Cs2LiVO4 (Cmc21): theory against experiment

Volume
- expt.: 19.02 Å³/atom (diffraction)
- calculated, r2SCAN+rVV10: 18.38 Å³/atom
- calculated, r²SCAN: 18.92 Å³/atom
- calculated, the RPA on the volume (on r2SCAN's orbitals): 18.66 Å³/atom
- calculated, GGA-PBEsol: 18.49 Å³/atom
- calculated, GGA-PBE: 19.81 Å³/atom
- calculated, PBE+U: 19.96 Å³/atom
- calculated, PET-OMAD-S+D3(BJ) (machine-learned potential): 17.52 Å³/atom
- calculated, SevenNet-l3i5 (machine-learned potential): 20 Å³/atom

Band gap
- expt.: 3.7 eV (orthorhombic Cmc21, powder, UV-vis-NIR diffuse reflectance)
- calculated, G0W0 with spin-orbit coupling: 6.76 eV
- calculated, GGA-PBEsol: 3.98 eV
- calculated, GGA-PBE: 3.94 eV
- calculated, HSE: 5.63 eV
- calculated, PBE0: 6.33 eV
- calculated, r²SCAN: 4.41 eV
- calculated, PBE+U: 4.25 eV
- calculated, DD-r2SCANH with spin-orbit coupling: 7.52 eV
- calculated, r2SCAN+rVV10: 4.41 eV
- calculated, DD-RSH-CAM with spin-orbit coupling: 8.14 eV